| Crystal | Symmetry | Theory | Lattice constant a [Å] | Lattice constant b [Å] | Lattice constant c [Å] | lab value |
|---|---|---|---|---|---|---|
| orthorhombic FeB (iron boride) | No. 63 | r2SCAN | 2.902 | 7.598 | 2.924 | a = 2.951, b = 7.564, c = 2.953 Å (powder, X-ray diffraction, on the paper's own axes) |